Calculated properties

PBE+U gives Ag2NiSi2O6 (space group Fdd2) a volume of 13.9 Å³/atom.
GGA-PBEsol predicts that CuSbSe2 (space group P3m1) has a formation energy of 0.01 eV/atom. Measurements on CuSbSe2 (Pnma) find a formation enthalpy of -98.4 kJ/mol (at 298 K, by electromotive force measurements).
r²SCAN predicts that ZrTi3Mo4Si8 (space group C2) (-0.75% [100] uniaxial strain) has a density of states within about 0.4 eV of the Fermi level of 0.537 states/eV per atom.
GGA-PBEsol gives In2O3 (space group Pnma) a formation energy of -1.48 eV/atom. When In2O3 (Ia-3) is measured, the formation enthalpy is -222.47 kcal/mol (298 K).